Calculated properties

Al1 Ga3 In2 P6 in Pmm2 was studied in DFT-r2SCAN (remark: without LO-TO splitting), where its highest zone-center phonon equals 441 cm⁻¹.
Within DFT-PBEsol, Mn1 Pd8 in I4/mmm (remark: without LO-TO splitting) is found to have a highest zone-center phonon of 211 cm⁻¹.
Within PET-OMAD-S (machine-learned potential), C1 Ga1 N1 Si1 in P3m1 (remark: without LO-TO splitting) is found to have a highest zone-center phonon of 769 cm⁻¹.
Al2 In3 P3 Sb2 in R3m (+0.75% shear strain between [11-20] and [0001]) was studied in DFT-r2SCAN (remark: without LO-TO splitting), where its highest zone-center phonon equals 428 cm⁻¹.
Cr1 Li8 in I4/mmm (on the lattice of CrAu8) was studied in MACE-MPA-0 (machine-learned potential) (remark: without LO-TO splitting), where its highest zone-center phonon equals 350 cm⁻¹.
Within rVV10+SOC, fluorite-type platinum dialuminide in Fm-3m (-1.2% uniaxial strain along [111]) (remark: without LO-TO splitting) is found to have a highest zone-center phonon of 277 cm⁻¹.
Within GAM, δ-Al3Ni2 (+2.25% shear strain between [0001] and [11-20]) (remark: without LO-TO splitting) is found to have a highest zone-center phonon of 400 cm⁻¹.
Within DFT-r2SCAN, Cd3Sn3Se2Te4 in C2/m (on the lattice of Pb3Sn3Se2Te4) (remark: without LO-TO splitting) is found to have a highest zone-center phonon of 142 cm⁻¹.
O6 Ru2 Sr1 in P-31m was studied in DFT-r2SCAN (remark: without LO-TO splitting), where its highest zone-center phonon equals 668 cm⁻¹. Experiment gives O6 Ru2 Sr1 (P-31m) a highest zone-centre phonon of 632.5 cm⁻¹ (layered hexagonal, Ru honeycomb, powder, 300 K, polarized Raman).
HfMo2O in Cmmm was studied in DFT-r2SCAN (remark: without LO-TO splitting), where its highest zone-center phonon equals 439 cm⁻¹.
Ba4 Pd4 Se1 Te3 in Imm2 (+2% biaxial strain in the (010) plane) was studied in DFT-r2SCAN (remark: without LO-TO splitting), where its highest zone-center phonon equals 139 cm⁻¹.
Au2 Ba1 La1 Zn2 in P-3m1 was studied in DFT-HSE06 (remark: without LO-TO splitting), where its highest zone-center phonon equals 149 cm⁻¹.
At1 Ba2 Cs1 O6 in R-3 was studied in PET-MAD-S 1.6 (machine-learned potential) (remark: without LO-TO splitting), where its highest zone-center phonon equals 618 cm⁻¹.
Within DFT-PBEsol, Au7 Sn1 in Fm-3m (remark: without LO-TO splitting) is found to have a highest zone-center phonon of 146 cm⁻¹.
Bi5 Ga4 In1 in I-4m2 was studied in DFT-r2SCAN (remark: without LO-TO splitting), where its highest zone-center phonon equals 190 cm⁻¹.
scandium niobate in C2/m (+2.4% biaxial strain in the (001) plane) was studied in DFT-PBEsol (remark: without LO-TO splitting), where its highest zone-center phonon equals 842 cm⁻¹.
Within optB88-vdW, TaGe2 in Fddd (remark: without LO-TO splitting) is found to have a highest zone-center phonon of 249 cm⁻¹.
Within DFT-r2SCAN, Co1 H6 La1 in R-3m (-1% biaxial strain in the (0001) plane) (remark: without LO-TO splitting) is found to have a highest zone-center phonon of 1984 cm⁻¹.
In3 N2 P1 in P3m1 (+3% uniaxial strain along [11-20], other dimensions held) was studied in DFT-r2SCAN (remark: without LO-TO splitting), where its highest zone-center phonon equals 537 cm⁻¹.
B1 Bi3 In2 in Cm was studied in DFT-HSE06 (remark: without LO-TO splitting), where its highest zone-center phonon equals 524 cm⁻¹.
CoCuAl in P4/nmm was studied in SevenNet-0 (machine-learned potential) (remark: without LO-TO splitting), where its highest zone-center phonon equals 318 cm⁻¹.
C3 Hf2 N1 V2 in Pmmm was studied in PET-OMat-S (machine-learned potential) (remark: without LO-TO splitting), where its highest zone-center phonon equals 788 cm⁻¹.
Within DFT-HSE06, BaSrTe2O8 in R-3 (remark: without LO-TO splitting) is found to have a highest zone-center phonon of 839 cm⁻¹.
K1 La1 S1 Te1 in R3m was studied in DFT-r2SCAN (remark: without LO-TO splitting), where its highest zone-center phonon equals 204 cm⁻¹.
Ag1 Ir1 Pt2 in Pmmm was studied in PET-OMat-S (machine-learned potential) (remark: without LO-TO splitting), where its highest zone-center phonon equals 181 cm⁻¹.
Ca4 S1 Se7 Si2 in Pm (-0.8% biaxial strain in the (100) plane) was studied in DFT-PBEsol (remark: without LO-TO splitting), where its highest zone-center phonon equals 477 cm⁻¹.
Al1 Co2 La1 in R-3m (on the lattice of LaPd2Al) was studied in HSE12s (remark: doubtful; without LO-TO splitting), where its highest zone-center phonon equals 295 cm⁻¹.
Within DFT-r2SCAN, Ga1 In4 N4 Sb1 in R3m (remark: without LO-TO splitting) is found to have a highest zone-center phonon of 683 cm⁻¹.
Within BEEF-vdW, HfSe2 in P63mc (remark: without LO-TO splitting) is found to have a highest zone-center phonon of 221 cm⁻¹.
Within GAM, MgHg2Te3 in P3m1 (remark: without LO-TO splitting) is found to have a highest zone-center phonon of 222 cm⁻¹.
Within DFT-PBEsol, In1 Mg1 Pt1 Rh1 in F-43m (remark: without LO-TO splitting) is found to have a highest zone-center phonon of 277 cm⁻¹.
Al1 Co2 Si2 in P-3m1 was studied in DFT-r2SCAN (remark: without LO-TO splitting), where its highest zone-center phonon equals 441 cm⁻¹.